Calculated properties

At the HSE06 level, Na5CuPoO2 in P4/mmm shows a calculated lowest direct bandgap of 2.31 eV.
According to HSE06, RbNbO3 in C2/m has a calculated bandgap energy of 4.45 eV.
According to r2SCAN, Y₂O₂S in P6₃/mmc, no. 194 has an εs of 13.0. Measurements on Y2O2S (P-3m1) find a static permittivity of 18 (approximate).
At the HSE06 level, KH₃ClF₃ in R3, no. 146 shows a calculated bandgap energy of 7.29 eV.
According to r2SCAN+rVV10, BaGe₂Se₅ in Fd-3m, no. 227 has a magnetization M of 0.00 μB/atom.
According to PET-OMAD, anharmonic (SCPH), static frequency at 300 K, on a structure that the potential relaxed and DFT didn't, Ni₂NbMgSb₂ in P-4m2, no. 115 (temperature: 300) has a static ω(Γ) of the lowest optical branch at T = 300 K (SCPH, MLIP) of 105 1/cm.
At the HSE06 level, SnRbP in P6₃mc, no. 186 shows a calculated lowest direct bandgap of 1.30 eV.
According to the Bethe-Salpeter equation (on r2SCAN's bands), SbF₃ in Imm2, no. 44 has a BSE binding energy of the lowest singlet exciton of 1.567 eV, a first bright exciton energy above S1 of 0.000 meV, a total oscillator strength per unit volume of the lowest-energy bright exciton of 7.58 per nm³, a polarization-maximized oscillator strength of the lowest bright excitonic transition of 22.7 per nm³ and an E(S1) − E(T1) of 1542.4 meV.
At the r2SCANh level, BaCuAs in P63/mmc shows a calculated bandgap energy of 0.34 eV.
According to r2SCAN, BaO in F-43m, no. 216 has a mass per unit volume of 4.90 g cm⁻³, an energy above the convex hull of competing phases of 95 meV atom⁻¹ and a cohesive energy of 5.10 eV atom⁻¹. In the lab, BaO (Fm-3m) shows a density of 5.992 g/cm³ and a cohesive energy of 5.04 eV per atom (with the zero-point motion left in, extrapolated to 0 K, from enthalpies of formation and atomisation).
According to PBEsol, inverse perovskite InLu₃N has a calculated bandgap energy of 0.00 eV.
According to the Bethe-Salpeter equation (on r2SCAN's bands), rock-salt KH has a BSE binding energy of the lowest singlet exciton of 1.063 eV, a first bright exciton energy above S1 of 0.000 meV, a total oscillator strength per unit volume of the lowest-energy bright exciton of 12.11 per nm³, a polarization-maximized oscillator strength of the lowest bright excitonic transition of 12.1 per nm³ and an E(S1) − E(T1) of 439.2 meV.